Computed values

| Crystal | Symmetry | Case | Functional | Remark | Result | expt. |
|---|---|---|---|---|---|---|
| Ti2Ni2Ga | P4/mbm | - | MACE-MPA-0 (machine-learned potential) | - | formation energy -0.5 eV atom⁻¹ | - |
| Sr2NiO3Cl | - | (100) surface slab, slab thickness of about 8 Å | HSE12 | - | magnetic moment 0.1 μ_B/atom | - |
| Ti5Ge3 | P63/mcm | Pb-for-Ge substitution, on 1 of 12 sublattice sites | TM | doubtful: it includes the strain energy of another functional's geometry | energy of substitution 2.4 eV | - |
| Rb2InBiI6 | R3 | - | r²SCAN | - | calculated largest spacing between adjacent energy levels near the Fermi level 1.346 eV; calculated occupied-unoccupied gap 1.346 eV | - |
| W5Mo3 | R32 | - | r2SCAN+SOC | - | calculated electronic band gap 0.0 eV | - |
| BaIr | R-3m | neutral Ir vacancy, 28-atom supercell | r2SCAN+rVV10 | doubtful | density of electronic states g(E) within roughly 0.4 eV on either side of the Fermi level 0.792 states/eV per atom; spin polarization near E_F -10.70 %; net magnetic moment of the simulation cell (spin only) 9.455 Bohr magnetons | - |
| InMnF3 | C2/m | - | HISS | not the ground state | calculated electronic band gap 3.4 eV | - |
| Ba2PI | R-3m | (11-20) surface, 9.4 Å film | GGA-PBEsol | - | electron affinity 1.8 eV | - |
| FeSbSe | P21/c | (010) surface, 12.1 Å film | HISS | - | calculated electronic band gap 0.6 eV | - |
| Sc2SbAsO8 | P-1 | - | SevenNet-l3i5 (machine-learned potential) | - | formation energy -2.2 eV atom⁻¹ | - |
| Sn2Ge3Se2Te3 | R3m | (11-20) surface, 8.3 Å film | GGA-PBEsol | - | specific surface energy 0.3 J/m^2 | - |
| Bi2O2Te | I4/mmm | Mn-for-Bi substitution, on 1 of 10 sublattice sites | HSE | doubtful: the cell isn't fully relaxed | calculated largest spacing between adjacent energy levels near the Fermi level 0.509 eV; calculated occupied-unoccupied gap 0.509 eV; net magnetic moment of the simulation cell (spin only) 4 Bohr magnetons; highest spin moment of any atom 3.441 Bohr magnetons | - |
| IrRhZnGa(110) surface | F-43m | t_film = 4.2 Å | SevenNet-l3i5 (machine-learned potential) | - | specific surface energy 1.5 J/m^2 | - |
| MgZn3S4 | Pmm2 | - | HSE | - | calculated largest spacing between adjacent energy levels near the Fermi level 3.525 eV; calculated occupied-unoccupied gap 3.525 eV | Zn0.75Mg0.25S (alloy, P63mc): band gap 3.95 eV (film, 300 K, optical transmission) |
| YPd2Al | P63/mmc | - | r²SCAN | - | unit-cell parameter a 4.347 Å; cell length c 9.150 Å | a = 4.339, c = 9.105 Å (single crystal, single-crystal X-ray diffraction) |
| InGa2AsSb2(100) surface | Imm2 | t_film = 8.6 Å | r2SCAN+D4 | - | specific surface energy 0.6 J/m^2 | - |
| Nb2WSiGe | Pmc21 | - | DFT-LDA | - | formation energy -0.4 eV atom⁻¹ | - |
| Pd6AlSn2 | P-62m | (10-10) surface, 12.1 Å film | HSE | - | vacuum work function 4.6 eV | - |
| Hf3P | I-4 | Ti-for-Hf substitution (14-fold site), 4.17% Ti substitution | HSE12 | - | density of electronic states g(E) within roughly 0.4 eV on either side of the Fermi level 0.378 states/eV per atom | - |
| V3Pd2 | I4/mmm | W substituting for V (13-fold site), 1 in 15 | r2SCAN-L | - | density of electronic states g(E) within roughly 0.4 eV on either side of the Fermi level 0.888 states/eV per atom | - |
| HfZrNi4Cu6 | Immm | - | mBEEF | - | density of electronic states g(E) within roughly 0.4 eV on either side of the Fermi level 0.550 states/eV per atom | - |
| Ta2CrB6 | P6/mmm | Al substituting for B (site 1 of 2), 1 in 24 | GGA-PBEsol | - | density of electronic states g(E) within roughly 0.4 eV on either side of the Fermi level 0.397 states/eV per atom; spin polarization near E_F 27.35 %; net magnetic moment of the simulation cell (spin only) 6.908 Bohr magnetons; highest spin moment of any atom 1.669 Bohr magnetons | - |
| La4Sc | I4/mmm | (110) surface, 7.7 Å film | MACE-MPA-0 (machine-learned potential) | - | specific surface energy 0.7 J/m^2 | - |
| Ga5Al2PAs6 | I-4m2 | neutral Ga vacancy (site 1 of 3), 28-atom cell | HSE | - | calculated largest spacing between adjacent energy levels near the Fermi level 1.206 eV; calculated occupied-unoccupied gap 0.000 eV | - |
| PdZnIn4 | P4/mmm | Sn-for-In substitution, on 1 of 16 sublattice sites | GGA-PBEsol | - | density of electronic states g(E) within roughly 0.4 eV on either side of the Fermi level 0.342 states/eV per atom | - |
| K2NaCdF6 | I4/m | neutral F vacancy (2-fold site), 30-atom supercell | HSE | doubtful: the average over energy may be far from the value at the Fermi level itself, and can even change the other way | density of electronic states g(E) within roughly 0.4 eV on either side of the Fermi level 0.433 states/eV per atom | - |
| MgHgPbSiP4 | I-4 | - | PET-OMAD-S+D3(BJ) (machine-learned potential) | - | Debye temperature (elastic) 262.0 K | - |
| Nb11ReAl4 | P1 | middle pair | r²SCAN | - | density of electronic states g(E) within roughly 0.4 eV on either side of the Fermi level 1.042 states/eV per atom; defect pairing energy (negative when pairing is favourable) 0.001 eV | - |
| Ti2PS2 | R-3m | 2D slab, layer number N = 1 | vdW-DF3-opt2 | - | density of electronic states g(E) within roughly 0.2 eV on either side of the Fermi level 0.461 states/eV per atom | - |
| Sc2Co2Zn(100) surface | Immm | t_film = 5.9 Å | HSE | - | vacuum work function 4.0 eV | - |
| Sr3In2Sn2 | Immm | - | SG4 | - | density of electronic states g(E) within roughly 0.2 eV on either side of the Fermi level 0.324 states/eV per atom | - |
| Ti8AgPdZn2 | I4/mmm | - | r2SCAN+D3(BJ) | - | density of electronic states g(E) within roughly 0.4 eV on either side of the Fermi level 0.655 states/eV per atom; excess enthalpy over a mechanical mixture of P4/mmm Ti4AgZn and P4/mmm Ti4PdZn 6.983 meV atom⁻¹ | - |